{"formula": "In2AsSb", "sg": "P3m1, no. 156", "xc": "GGA-PBE", "lattice constant a [Å]": 4.511, "lattice constant c [Å]": 7.423, "density [g/cm³]": 5.412, "mean distance to the nearest neighbour [Å]": 2.725, "shortest distance between two atoms [Å]": 2.680}
{"formula": "Nb3TaN4", "sg": "P-6m2, no. 187", "case": "carbon dopant on a nitrogen site (C_N) (next to 3 Nb and 3 Ta), 1/16 substitution", "xc": "GGA-PBEsol", "lattice constant a [Å]": 2.962, "lattice constant c [Å]": 11.00, "mean distance from the doped site to its 6 nearest neighbours [Å]": 2.186, "change in volume per atom [%]": 0.218}
{"formula": "MoSeS", "sg": "P-3m1", "xc": "PBE+D3(BJ)", "lattice constant a [Å]": 3.209, "lattice constant c [Å]": 24.79}
{"formula": "cubic perovskite TiBaO3", "xc": "GGA-PBEsol", "lattice constant a [Å]": 3.978, "density [g/cm³]": 6.149, "mean distance to the nearest neighbour [Å]": 2.154, "mean distance from Ti to its 6 nearest neighbours [Å]": 1.989, "lab value": "a = 3.98 Å (E2_1 (perovskite type), listed as cubic, diffraction), density 6.02 g/cm³ (cubic)"}
{"formula": "Ba2SnTiO6", "sg": "Fm-3m", "case": "In substituting for Ti, 1 in 4", "xc": "GGA-PBEsol", "lattice constant a [Å]": 8.188, "mean distance from the doped site to its 6 nearest neighbours [Å]": 2.107, "change in volume per atom [%]": 2.679}
{"formula": "MnP-type NiGe", "xc": "GGA-PBE", "lattice constant a [Å]": 5.393, "lattice constant b [Å]": 3.485, "lattice constant c [Å]": 5.842, "density [g/cm³]": 7.944, "mean distance to the nearest neighbour [Å]": 2.353, "shortest distance between two atoms [Å]": 2.353, "lab value": "a = 5.381, b = 3.428, c = 5.811 Å (on the paper's own axes)"}
{"formula": "MgO", "sg": "Fm-3m", "xc": "GGA-PBEsol", "lattice constant a [Å]": 4.214, "density [g/cm³]": 3.577, "mean distance to the nearest neighbour [Å]": 2.107, "shortest distance between two atoms [Å]": 2.107, "lab value": "a = 4.212 Å (powder, 298 K, fine-grained sample, X-ray camera), density 3.6 g/cm³ (periclase, cubic)"}
{"formula": "H12CrN4Cl2I", "sg": "C2/m, no. 12", "case": "bromine dopant on a chlorine site (Br_Cl), 1/4 substitution", "xc": "GGA-PBEsol", "lattice constant a [Å]": 9.229, "lattice constant b [Å]": 8.102, "lattice constant c [Å]": 7.588, "mean distance from the doped site to its 3 nearest neighbours [Å]": 2.366, "change in volume per atom [%]": 0.868}